Calculated properties

formula	space group	system	expt.	theory	result
GaGeMn	P4/nmm, tetragonal	-	a = 3.966, c = 5.885 Å	r²SCAN	lattice constant a 4.014 Å; lattice constant c 5.888 Å; density 6.906 g/cm³; mean distance to the nearest neighbour 2.523 Å; mean distance from Ga to its 9 nearest neighbours 2.721 Å
AuBaSn	P63/mmc, hexagonal	-	-	r²SCAN	lattice constant a 4.716 Å; lattice constant c 10.01 Å
AuCaZn3	C2/c, monoclinic	-	-	r²SCAN	lattice constant a 5.824 Å; lattice constant b 11.36 Å; lattice constant c 5.805 Å
Bi2HfO6Sr	R3, rhombohedral	bismuth-site antimony (site 2 of 2), 1/6 substitution	-	HSE	lattice constant a 6.051 Å; lattice constant c 15.47 Å; mean distance from the doped site to its 6 nearest neighbours 2.490 Å; change in volume per atom 3.188 %